First-principles data

Formula; Symmetry; System; Method; Remark; Result; lab value
Ba2BiSbO6; C2/m; [100] axis strained uniaxially by +2%; BLYP+D3; -; "energy relative to the unstrained cell 2.815 meV/atom; uniaxial stress, positive in tension 2.617 GPa"; -
Zn3Al; P-6m2; -; DFT-PBEsol; -; lowest optical phonon at the zone centre (negative if imaginary) 42.74 cm⁻¹; -
Cs2MoOBr5; I4mm; biaxially strained by -1.5% in the (001) plane; DFT-PBEsol; without LO-TO splitting; top optical phonon 957 cm⁻¹; -
HfPtTi2S8; P3m1; -; DFT-HSE06; -; calculated band gap 0.91 eV; -
RuB; P-6m2; -; TPSS; -; volume 10.1 Å³ per atom; -
Ag3SO4F; P-43m; -3% [110] uniaxial strain, lateral dimensions fixed; SevenNet-l3i5 (machine-learned potential); without LO-TO splitting; top optical phonon 970 cm⁻¹; -
L12-ordered CoPt3; -; biaxially strained by +3% in the (001) plane; DFT-r2SCAN; -; net moment 0.79 μB per atom; unstrained Co0.25Pt0.75 (Pm-3m): saturation moment per atom = 0.7 μB
MgGa2SnN4; I-42m; -; DFT-PBEsol; -; bulk modulus 156 GPa; -
Ta4NbN5; P-6m2; -; DFT-PBEsol; -; "density of states within about 0.2 eV of the Fermi level 0.040 states/eV per atom; shear modulus (Hill average) 253.3 GPa; Young's modulus (Hill average) 615.1 GPa; elastic constant C11 664.4 GPa; elastic constant C12 212.6 GPa; elastic constant C13 158.4 GPa"; -
NiAlAs; F-43m; -; DFT-HSE06; -; lowest optical phonon at the zone centre (negative if imaginary) 206.2 cm⁻¹; -
GeSi9C2; Pmm2; +1.6% uniaxial strain along [100]; PET-MAD-S 1.6 (machine-learned potential); -; lowest optical phonon at the zone centre (negative if imaginary) 88.49 cm⁻¹; -
Mg3Sr; Fm-3m; -; DFT-PBEsol; -; "shear modulus (Hill average) 14.67 GPa; Young's modulus (Hill average) 37.53 GPa; elastic constant C11 38.91 GPa; elastic constant C12 23.02 GPa; elastic constant C44 22.09 GPa; Poisson's ratio (Hill average) 0.279"; -
TlAlPAs; P3m1; -; WC; -; calculated band gap 0.00 eV; -
Ag2TeBr6; R-3; -; HSE06+D3(BJ); -; "calculated smallest direct gap 2.994 eV; hole mass (harmonic mean over directions) 1.187 m_e; shear modulus (Hill average) 8.84 GPa; Young's modulus (Hill average) 23.19 GPa; elastic constant C11 38.54 GPa; elastic constant C12 18.83 GPa"; -
TlO3Cl; R3m; -; DFT-HSE06; doubtful: it relaxed to a cell whose proportions differ from the given one's by over 8%; volume 18.8 Å³ per atom; -
CsCdSb; P63/mmc; -; MACE-MPA-0+D3(BJ) (machine-learned potential); -; volume 39.7 Å³ per atom; -
ScAgSSe; Cm; -; DFT-HSE06; -; calculated band gap 1.63 eV; -
Hg5MnSe2Te4; P3m1; -; rMGGAC; not the ground state; largest spin moment on one atom 4.474 μB; -
Ti6InSb2; P-62m; -; DFT-PBEsol; -; lowest optical phonon at the zone centre (negative if imaginary) 83.88 cm⁻¹; -
ScAlN2; R3m; biaxially strained by -3% in the (11-20) plane; AM05; -; calculated band gap 2.82 eV; -
CuTe; R3m; -; MACE-MPA-0 (machine-learned potential); -; lowest optical phonon at the zone centre (negative if imaginary) 55.09 cm⁻¹; -
β-Co2As2O7; C2/m; at 15 GPa; vdW-DF2; doubtful: the cell isn't fully relaxed; largest spin moment on one atom 2.596 μB; -
BaMgZn2Ge2; C2/m; -; DFT-r2SCAN; -; calculated band gap 0.00 eV; -
ZrTiTe4Br4; C2; -; MACE-MPA-0+D3(BJ) (machine-learned potential); -; "shear modulus (Hill average) 12.81 GPa; Young's modulus (Hill average) 32.50 GPa; Poisson's ratio (Hill average) 0.268"; -